DFT results

Task: estimate the DFT (r2SCAN) result for Sr4NiFeGe2O12 (space group P4/mmm, tetragonal).
Answer: K_0 175 GPa

Q: What does DFT (r2SCAN) give for Sc4VC4Br (space group R-3m, rhombohedral)?
A: The modulus of rigidity is 92 GPa and the E-modulus is 226 GPa.

Task: estimate the DFT (r2SCAN) result for the (20-1) surface of Sr2Sc2O5 (space group C2/m) (remark: perhaps lowered by a distortion).
Answer: γ_surf 0.90 J/m^2

Task: estimate the vdW-DF3-opt2 result for Al2Zr2Ti2Se4S7 (space group P-3m1, trigonal).
Answer: net magnetization 0.00 μ_B/atom

Q: What does PET-MAD give for the (10-10) surface of wurtzite MnO (space group P63mc)?
A: The E_ads(H2, molecular) (MLIP energies and geometries) is -0.65 eV.

Q: What does DFT (r2SCAN) give for W7Rh2Al (space group P4/mmm, tetragonal)?
A: The net magnetization is 0.00 μ_B/atom.

Task: estimate the DFT (r2SCAN) result for TaW2Pd (space group P42/mmc, tetragonal).
Answer: modulus of rigidity 92 GPa and E-modulus 246 GPa

Q: What does DFT (r2SCAN) give for PbTeO3 (space group P41)?
A: The cell volume per atom is 17.3 Å³ per atom.
When PbTeO3 (C2/c) is measured, the volume is 17.46 Å³/atom (295 K, diffraction).

Q: What does r²SCAN+rVV10 give for CaRu2O6 (space group P-31m, trigonal)?
A: The net magnetization is 0.00 μ_B/atom.

Task: estimate the DFT (r2SCAN) result for Zn2Ga4Se5S3 (space group P21).
Answer: formation energy -0.80 eV atom⁻¹

Task: estimate the r²SCAN+U result for a neutral oxygen vacancy in Li4WO5 (space group P-1, triclinic).
Answer: M_tot(with vacancy) − M_tot(pristine) 0.00 μ_B

Task: estimate the hybrid DFT (HSE06) result for EuTa7O19 (space group P321).
Answer: theoretical smallest direct gap 2.07 eV

Task: estimate the hybrid DFT (HSE06) result for HgB4Se4 (space group P-3m1).
Answer: theoretical band gap 0.79 eV

Task: estimate the hybrid DFT (HSE06) result for La5Sc3O12 (space group P-1, triclinic).
Answer: net magnetization 0.00 μ_B/atom

Task: estimate the DFT (r2SCAN) result for interstitial O in Hf5BSb3 (space group P63/mcm).
Answer: binding energy of an extra oxygen atom to the host lattice 2.43 eV, relaxation volume of one O interstitial 16.1 Å³ and Δμ_tot of the cell upon incorporation of a single O atom 0.00 μ_B

Q: What does DD-RSH-CAM, as a correction to r²SCAN give for the (100) surface plane of BaBON (space group P21/c, monoclinic) (remark: about 0.6 eV less on a face of like energy)?
A: The DD-RSH-CAM ionization potential of the most stable surface is 5.32 eV and the DD-RSH-CAM electron affinity is 0.08 eV.

Q: What does DFT (r2SCAN) give for tetragonal LiYO2 (space group I41/amd)?
A: The net magnetization is 0.00 μ_B/atom.

Q: What does DFT (PBEsol) give for TiO2 (space group I4/m)?
A: The modulus of rigidity is 56 GPa and the E-modulus is 150 GPa.
Experimentally, TiO2 (phase not stated) has a Young's modulus of 280 GPa (typical, dense ceramic). Experimentally, TiO2 (tetragonal) has a shear modulus of 113 GPa (polycrystal, 293 K).

Q: What does DFT (r2SCAN) give for B3S4F (space group P3121, trigonal)?
A: The cell volume per atom is 27.5 Å³ per atom.

Q: What does DFT (r2SCAN) give for the (113) surface plane of Fe3CoAl4 (space group P4/mmm, tetragonal)?
A: The γ_surf is 2.27 J/m^2.

Q: What does r²SCAN+rVV10 give for the (111) surface plane of R-Nb2O5?
A: The γ_surf is 0.97 J/m^2.

Task: estimate the DFT (r2SCAN) result for the (311) surface of CdIr2Se4 (space group Fd-3m).
Answer: γ_surf 0.91 J/m^2

Q: What does DFT (r2SCAN) give for Sr2PtGa3 (space group P-6m2)?
A: The ρ is 6.40 g/cm^3, the energy relative to competing phases is 21 meV per atom, the cohesive energy (E_coh) is 3.70 eV atom⁻¹ and the density of states at the Fermi level is 0.59 per eV per atom.

Task: estimate the DFT (r2SCAN) result for Sc3ZrAs4 (space group Pm-3m).
Answer: ρ 5.35 g/cm^3, energy relative to competing phases 3 meV per atom, cohesive energy (E_coh) 5.19 eV atom⁻¹ and density of states at the Fermi level 0.23 per eV per atom

Q: What does DFT (r2SCAN) give for Ru14B9 (space group P63/mmc, hexagonal)?
A: The formation energy is -0.25 eV atom⁻¹.

Q: What does DFT (r2SCAN) give for Sr3LaAl2Ta2O12 (space group P-4m2, tetragonal) (remark: the magnetic order is undecided)?
A: The maximum atomic magnetic moment μ_max is 0.16 μ_B, the saturation magnetisation μ_0M_s is 0.05 T and the absolute spin polarisation at the Fermi level is 79 %.

Task: estimate the learned potential, on a structure that it relaxed and DFT didn't result for the (110) surface of Mn3Ge (space group P42/n) (slab: large).
Answer: oxygen adsorption energy predicted by a machine-learning interatomic potential on a structure optimised by the potential rather than by DFT -0.35 eV

Task: estimate the r²SCAN+rVV10 result for RaCN2 (space group R-3m, rhombohedral).
Answer: ρ 5.07 g/cm^3, energy relative to competing phases 19 meV per atom and cohesive energy (E_coh) 5.61 eV atom⁻¹

Q: What does DFT (r2SCAN) give for the (101) surface plane of Mn3NiSb3 (space group Pnma, orthorhombic)?
A: The E_vac − E_F is 4.48 eV.

Task: estimate the r²SCAN+rVV10 result for LiCuSc2Se4 (space group Pm, monoclinic).
Answer: ρ 4.64 g/cm^3, energy relative to competing phases 38 meV per atom and cohesive energy (E_coh) 4.64 eV atom⁻¹

Task: estimate the DFT (r2SCAN) result for the (110) surface plane of Tb3Pd3Ga8 (space group Imm2, orthorhombic).
Answer: γ_surf 1.24 J/m^2

Q: What does DFT (r2SCAN) give for the (10-11) surface plane of W3Te4 (space group R-3, rhombohedral) (remark: on (10−11), next to Te and W)?
A: The DFT-r2SCAN reaction barrier for H2 dissociation starting from the free molecule and clean surface is 1.29 eV, the activation barrier E_a for H2(ads) dissociation calculated with the r2SCAN functional is 1.83 eV, the H2 dissociation TS energy (r2SCAN) is 1.29 eV and the r²SCAN co-adsorption energy of adjacent H2 fragments is 0.43 eV.